| Formula | Space group | System | Method | Remark | Result | expt. |
|---|---|---|---|---|---|---|
| RbVF3 | Pm-3m | - | r2SCAN+U | - | cell volume per atom 14.7 Å³/atom | volume = 14.63 Å³/atom (diffraction) |
| CaRhZn3 | P4/nmm, No. 129 | - | r2SCAN | - | incompressibility 66 GPa | - |
| ZnGa2S4 | P-42m, No. 111 | - | r2SCAN | - | density ρ 3.81 g/cc; energy relative to competing phases 9 meV per atom; cohesive energy (E_coh) 3.59 eV atom⁻¹ | ZnGa2S4 (phase not stated): density = 3.75 g/cm³ (direct experimental density, not x-ray) |
| half-Heusler YPdSb | F-43m | - | r2SCAN | - | total magnetic moment per atom 0.00 Bohr magnetons per atom | - |
| hexagonal Be3N2 | - | - | derived from r2SCAN and from AFQMC on cohesion (with the RPA's size correction) | - | AFQMC cohesive energy density 0.7745 eV/Å³ | - |
| InTeSe | P2_1/c, No. 14 | - | HSE06, with r2SCAN's spin-orbit correction | - | theoretical cell absorber E_g 1.33 eV | - |
| ordered ZnSe0.75S0.25 | I-42m, No. 121 | - | HSE06 | - | theoretical band-gap energy 2.62 eV | - |
| CsSb2S4 | P-1 | - | diffusion Monte Carlo on cohesion (with LDA's fixed nodes, against r2SCAN) | - | diffusion Monte Carlo correction to the cohesive energy 0.05 eV atom⁻¹ | - |
| quartz-type BPO4 | - | - | r2SCAN+rVV10 | - | incompressibility 101 GPa | BPO4 (I-4): bulk modulus = 56 GPa (powder, high-pressure X-ray diffraction) |
| BaPt2Pb2 | P2_1/m, No. 11 | - | r2SCAN | - | density ρ 11.99 g/cc; energy relative to competing phases -44 meV per atom; cohesive energy (E_coh) 4.45 eV atom⁻¹; D(E_F) 0.40 per eV per atom | - |
| YZr4N4 | I4/m, No. 87 | - | r2SCAN | - | shear modulus G 126 GPa; Young's modulus 313 GPa | - |
| BaCuSF | P4/nmm | - | AFQMC on cohesion (against r2SCAN) | - | auxiliary-field quantum Monte Carlo correction to the cohesive energy -0.11 eV atom⁻¹ | - |
| LaTh2Si6 (112) surface | I4_1/amd, No. 141 | - | r2SCAN | - | surface energy γ 0.90 J/m^2 | - |
| α-V3S | - | - | r2SCAN | - | incompressibility 213 GPa | - |
| beta-Ca3Al2N4 | - | - | an optimally tuned hybrid (PBE-based) | - | theoretical band gap indirectness (E_dir − E_g) from the optimally tuned hybrid 0.00 eV; SR exact-exchange weight from optimal tuning 21.9 %; spread of the WF selected for tuning 1.65 Å² | - |
| SrY2Te4 | P2/m, No. 10 | - | diffusion Monte Carlo on cohesion (with LDA's fixed nodes) | - | DMC cohesive energy 4.74 eV atom⁻¹ | - |
| ZrGe | Pnma | (211) surface | r2SCAN | - | work function Φ 3.78 eV | - |
| CeCrN2 (102) surface | Pnma, No. 62 | - | PBEsol | - | surface energy γ 1.77 J/m^2 | - |
| Nb2GeC MAX phase | P6_3/mmc, No. 194 | - | r2SCAN | - | formation enthalpy -0.60 eV atom⁻¹ | - |
| Li6ZnO4 | P4_2/nmc, No. 137 | - | a fit to the RPA's screening (on r2SCAN's bands) | - | range-separation parameter μ 1.35 Å⁻¹ | - |
| cubic Mg2Si | - | - | QSGW with the vertex | - | QP energy gap at the vertex-corrected QSGW level 0.77 eV; minimum direct band gap from QSGW with vertex corrections 2.61 eV | band gap = 0.77 eV (antifluorite, 0 K, indirect), smallest direct gap = 2.27 eV (antifluorite, E0 transition at k = 0, tentative assignment, electroreflectance) |
| B2 FeCo | - | - | the RPA on formation and cohesion (on r2SCAN's orbitals) | from ferromagnetic hcp Co | RPA energy of formation ΔE_f -0.122 eV atom⁻¹ | - |
| MnSn2O6 | P4_2/mnm, No. 136 | - | r2SCAN | - | formation enthalpy -1.87 eV atom⁻¹ | - |
| Sc2BeSi | P21/m | - | r2SCAN | - | formation enthalpy -0.53 eV atom⁻¹ | - |